compound & symmetry & system & functional & calculated band gap [eV] & experiment \\
\hline
beta-magnesium pyrovanadate & - & uniaxial strain ∥ [010]: +0.5% & hybrid DFT (HSE06) & 4.6 & - \\
Sr$_{2}$Si$_{3}$O$_{8}$ & #12 & - & ωB97X & 10.5 & - \\
Cu4Si & I4/m & +1% uniaxial strain along [110], other dimensions held & hybrid DFT (HSE06) & 0.0 & - \\
indium monosulfide (InS) & #58 & +1.5% strain along the [001] axis, no transverse cell relaxation & DFT (r2SCAN) & 1.8 & unstrained InS (β, orthorhombic, Pnnm): band gap 2.07 eV (indirect) \\
HfVMo$_{2}$N$_{4}$ & #156 & biaxially strained by +1% in the (0001) plane, cell otherwise fixed & DFT (r2SCAN) & 0.0 & - \\
C$_{16}$H$_{4}$Cl$_{4}$N$_{4}$ & #2 & biaxially strained by -0.5% in the (010) plane & evGW0@r2SCAN & 3.3 & - \\
VNi$_{5}$ & #12 & lattice fixed to that of TiNi$_{5}$ & hybrid DFT (HSE06) & 0.0 & - \\
In4ZrTe4 & P-1 & -1% uniaxial strain along [001] & hybrid DFT (HSE06) & 0.0 & - \\
rhombohedral LAO & - & - & HSE12s & 5.6 & band gap 5.6 eV (single crystal, optical measurement) \\
Ta$_{5}$Au$_{7}$ & #12 & - & MS2 & 0.0 & - \\
TiRh2Al & Fm-3m & on the lattice of TiCo2Al & DFT (r2SCAN) & 0.0 & - \\
TiAgGa & #194 & - & hybrid DFT (HSE06) & 0.0 & - \\
Ga6BAs7 & R3m & - & GW (G₀W₀@r2SCAN) & 0.7 & - \\
IrZn$_{2}$Cu$_{4}$ & #160 & - & hybrid DFT (HSE06) & 0.0 & - \\
Al7PAs4Sb2 & R3m & - & DFT-PBEsol & 0.3 & - \\
Pt6GaSn & Fm-3m & at 9 GPa & hybrid DFT (HSE06) & 0.0 & - \\